DFT results

Formula  Symmetry  experiment  Functional  Bulk modulus by the RPA [GPa]
AlSiCN  P3m1  -  the RPA on the bulk modulus (on r2SCAN's orbitals)  212.2
La₂NiCu₃  Pmm2  -  the RPA on the bulk modulus (on r2SCAN's orbitals)  75
Zr₃ZnS  Cmcm  -  the RPA on the bulk modulus (on r2SCAN's orbitals)  120.8
ScAu₂  I4/mmm  -  the RPA on the bulk modulus (on r2SCAN's orbitals)  137.4
MgZnS₂  P4̄m2  -  the RPA on the bulk modulus (on r2SCAN's orbitals)  69.2
AsTe₃  R3̄m  -  the RPA on the bulk modulus (on r2SCAN's orbitals)  60.8
B6O  R-3m  bulk modulus 223 GPa (ceramic, 298 K, with <1% boron, extrapolated to zero porosity)  the RPA on the bulk modulus (on r2SCAN's orbitals)  231.4
AgCd₂AlSe₄  I4̄2m  -  the RPA on the bulk modulus (on r2SCAN's orbitals)  57.5
MgGeO₃ ilmenite  -  bulk modulus 187 GPa (ilmenite structure, isothermal, pressure derivative assumed 4, static compression)  the RPA on the bulk modulus (on r2SCAN's orbitals)  193
C40 TaSi2  P6422  bulk modulus 192.5 GPa (295 K, resonant ultrasound spectroscopy)  the RPA on the bulk modulus (on r2SCAN's orbitals)  193
MgIn₂Te₂Se₂  C2  -  the RPA on the bulk modulus (on r2SCAN's orbitals)  30
Mg₅ZnO₆  C2/m  -  the RPA on the bulk modulus (on r2SCAN's orbitals)  170
Ti₂AlN  P6₃/mmc  bulk modulus 169 GPa (MAX phase)  the RPA on the bulk modulus (on r2SCAN's orbitals)  159.8
KYTe₂  R3̄m  -  the RPA on the bulk modulus (on r2SCAN's orbitals)  33.4
Sc₇In₃N₂  I4/mmm  -  the RPA on the bulk modulus (on r2SCAN's orbitals)  101
Ti₃MoN₄  Pm3̄m  -  the RPA on the bulk modulus (on r2SCAN's orbitals)  298
ZnSO₄  F4̄3m  -  the RPA on the bulk modulus (on r2SCAN's orbitals)  76.1
MgBeSe2  I-42d  -  the RPA on the bulk modulus (on r2SCAN's orbitals)  65
MgInGaO₄  R3m  -  the RPA on the bulk modulus (on r2SCAN's orbitals)  173.2
Pt₂SnSb₃  Pm  -  the RPA on the bulk modulus (on r2SCAN's orbitals)  117.2
YPt₂In  P6₃/mmc  -  the RPA on the bulk modulus (on r2SCAN's orbitals)  132.9
LaRh₂B₂C  I4/mmm  -  the RPA on the bulk modulus (on r2SCAN's orbitals)  198
Sc₅SbSe₄  R3̄m  -  the RPA on the bulk modulus (on r2SCAN's orbitals)  80.6
TiNiSb  F4̄3m  -  the RPA on the bulk modulus (on r2SCAN's orbitals)  127
CaCo₂Si₂  I4/mmm  -  the RPA on the bulk modulus (on r2SCAN's orbitals)  112
B20 RuGe  P213  -  the RPA on the bulk modulus (on r2SCAN's orbitals)  191
GaP  -  bulk modulus 88.3 GPa  the RPA on the bulk modulus (on r2SCAN's orbitals)  91.9
In₂AsP  P4̄m2  -  the RPA on the bulk modulus (on r2SCAN's orbitals)  65.1
Na₄ReN₃  Cc  -  the RPA on the bulk modulus (on PBEsol's orbitals)  44.1
InGaAlSb3  Imm2  -  the RPA on the bulk modulus (on r2SCAN's orbitals)  53.4
WCoB  Pnma  -  the RPA on the bulk modulus (on r2SCAN's orbitals)  339
HfWSi  Pnma  -  the RPA on the bulk modulus (on r2SCAN's orbitals)  209